* Ca7NiGe [P-6m2]: DFT (r2SCAN) volume 36.7 Å³ per atom
* Cs2ZnGeCl6 [R3m]: r2SCAN+rVV10 volume 26.7 Å³ per atom
* BaVO2(PO4) [C2]: DFT (r2SCAN) volume 14.2 Å³ per atom; vs expt.: BaVO2(PO4) (P21/c): volume = 13.70 Å³/atom (diffraction)
* AlPO4 [C2221]: r2SCAN+D4 volume 13.9 Å³ per atom; vs expt.: AlPO4 (P3221): volume = 12.88 Å³/atom (298 K, diffraction)
* Y2CI [P63/mmc]: r2SCAN+rVV10 volume 22.4 Å³ per atom
* In2SeS [P4/nmm]: r2SCAN+rVV10 volume 23.3 Å³ per atom
* ThNi4Ge12 [Im-3]: DFT (r2SCAN) volume 17.0 Å³ per atom
* LiLuS2 [R-3m]: hybrid DFT (HSE06) volume 19.5 Å³ per atom
* Ca5MgTi6O18 [Pmc2_1]: DFT (r2SCAN) volume 11.0 Å³ per atom
* K2Hf2P3F [R-3m]: DFT (r2SCAN) volume 21.2 Å³ per atom
* Y2Cl3 [C2/m]: r2SCAN+D4 volume 25.9 Å³ per atom
* La2GeI2 [P-3m1]: HSE06+D3 volume 35.7 Å³ per atom; vs expt.: volume = 37.29 Å³/atom (diffraction)
* δ-LiAlO2: DFT (r2SCAN) volume 7.8 Å³ per atom; vs expt.: LiAlO2 (P41212): volume = 10.52 Å³/atom (diffraction)
* Ca2Ac3Ni2N3 [Cmmm]: DFT (r2SCAN) volume 21.0 Å³ per atom
* Ra2NiPdH6 [I4/mmm]: DFT (r2SCAN) volume 14.0 Å³ per atom
* Be2ZrF8 [I-4m2]: DFT (r2SCAN) volume 11.2 Å³ per atom
* Cd5O4(OH)2 [P-3m1]: r2SCAN+D4 volume 11.8 Å³ per atom
* Zn2Pt3O8 [C2/m]: DFT (r2SCAN) volume 11.6 Å³ per atom
* CaTiO3 [R-3]: DFT (r2SCAN) volume 12.1 Å³ per atom; vs expt.: CaTiO3 (Pnma): volume = 11.17 Å³/atom (298 K, diffraction)
* MgZrO3 [R3c]: DFT (r2SCAN) volume 11.5 Å³ per atom
* PbBrCl3 [C2/m]: r2SCAN+rVV10 volume 28.7 Å³ per atom
* Ni(OH)2 [P4_12_12]: DFT (r2SCAN) volume 7.1 Å³ per atom; vs expt.: Ni(OH)2 (P-3m1): volume = 7.80 Å³/atom (293 K, diffraction)
* Cs2NaIrF6 [Fm-3m]: r2SCAN+rVV10 volume 16.3 Å³ per atom
* Sr3GaN3 [P63/m]: DFT (r2SCAN) volume 19.2 Å³ per atom; vs expt.: volume = 19.25 Å³/atom (235 K, diffraction)